Calculated properties

| Formula | Symmetry | Case | Functional | Result | experiment |
|---|---|---|---|---|---|
| RbCrF₆ | R-3, No. 148 | -1.2% isotropic strain within the (0001) plane | DFT (PBEsol) | net spin moment 0.12 μ_B/atom | - |
| wurtzite ZnTe | P6₃mc, No. 186 | uniaxial strain ∥ [11-20]: -1.5% | r2SCAN meta-GGA | a 4.314 Å; cell parameter along the c axis 7.116 Å; ρ_calc 5.646 g/cm3; average nearest-neighbor distance ⟨d_NN⟩ 2.636 Å; shortest Zn nearest-neighbour distance 2.636 Å; distance from Zn to its farthest first-shell neighbor 2.649 Å | unstrained ZnTe (P63mc): a = 4.27, c = 6.99 Å (diffraction); unstrained ZnTe (cubic, F-43m): density = 5.636 g/cm³ (single crystal, 298 K) |